First-principles data

| compound | space group | case | expt. | functional | remark | result |
|---|---|---|---|---|---|---|
| MgO₂Zn | #166 | - | - | PBEsol | - | E_f -2.08 eV atom⁻¹ |
| Ba₃O₉SnTi₂ | #65 | under 2.5 GPa | - | r2SCAN | doubtful | direction-averaged hole mass mh (harmonic mean) 1.227 m₀ |
| HgP₂Ru | #160 | under 3 GPa | - | LAK | - | DOS within ~0.2 eV of EF 0.744 states/eV per atom; mean Fermi speed 3.910 10⁵ m/s |
| HfNb₂O₉Pb₃ | #65 | +1% (100) biaxial strain | - | WC | - | V/N 13.6 Å3/atom |
| CsF₁₀V₃ | #51 | - | - | PBE+U | - | magnetic moment per atom 0.00 μB per atom |
| KNaO | #216 | - | - | PBE | without LO-TO splitting | maximum zone-center phonon frequency (no LO-TO splitting) 244 cm^-1 |
| W3C | Pnma | -0.8% biaxial strain in the (010) plane | - | LDA | - | V/N 12.6 Å3/atom |
| GdNi₂Si₃ | #191 | - | - | PBE | - | magnetic moment per atom 1.13 μB per atom |
| Cl₆LiNb | #148 | - | - | LDA | - | direction-averaged hole mass mh (harmonic mean) 1.068 m₀ |
| Er | Fm-3m | +1.6% uniaxial strain along [001] | unstrained Er (phase not stated): saturation moment per atom = 9.1 μB (near 0 K) | PBEsol | - | magnetic moment per atom 2.19 μB per atom |
| TeMoO6 | P21/m | - | - | rev-vdW-DF2 | doubtful | DOS within ~0.4 eV of EF 0.144 states/eV per atom |
| B1 SbY | - | - | bulk modulus = 66 GPa (NaCl type) | PET-OMat-S (machine-learned potential) | - | K0 59 GPa |
| Ruddlesden-Popper MnO₄Sr₂ | - | under uniaxial strain of +2% in the [110] direction | - | PET-OMat-S (machine-learned potential) | - | strain energy per atom 2.742 meV atom⁻¹; uniaxial stress (tension positive) 3.182 GPa |
| 24R-CSi | #160 | under uniaxial strain of -0.75% in the [112̄0] direction | unstrained CSi (α, hexagonal, P63mc): hole mass = 1 m_e | GFN1-xTB (tight binding) | - | direction-averaged hole mass mh (harmonic mean) 0.914 m₀ |
| AuGaLi₂ | #216 | - | - | PBE | - | DOS within ~0.2 eV of EF 0.292 states/eV per atom; mean Fermi speed 10.44 10⁵ m/s |
| zinc-blende GaN | F-43m | +2.4% biaxial strain in the (001) plane, other dimensions held | unstrained GaN (cubic, F-43m): band gap = 3.23 eV (300 K) | GW (G0W0 from PBE) | - | calculated E_gap 2.44 eV |
| AuBS₂ | #122 | - | - | RPBE | - | direction-averaged hole mass mh (harmonic mean) 0.669 m₀ |
| LiNaS₂ | #194 | under uniaxial strain of +1.6% in the [11̄00] direction | - | PBE0@PBE | - | calculated E_gap 2.70 eV |
| Ge₃Si | #187 | - | - | HSE06 | - | calculated E_gap 0.56 eV |
| BrCl₂K₃ | #164 | - | - | PBE0@PBE | - | calculated minimum direct band gap 6.651 eV |
| Ag₂InMg | #225 | - | - | PBE | - | V/N 19.4 Å3/atom |
| RbGeI3 | Pm-3m | - | - | HSE06@PBE | - | calculated E_gap 0.75 eV |
| InN₄ScY₂ | #160 | +2.4% biaxial (112̄0) strain at constant perpendicular cell length | - | PBEsol | - | direction-averaged hole mass mh (harmonic mean) 0.437 m₀; strain energy per atom 18.82 meV atom⁻¹; average in-plane stress (σxx + σyy)/2 (tensile > 0) 9.304 GPa |
| Li₈O₆Sn | #185 | - | Li8O6Sn (R-3): volume = 8.77 Å³/atom (diffraction) | MACE-MPA-0 (machine-learned potential) | - | V/N 10.4 Å3/atom |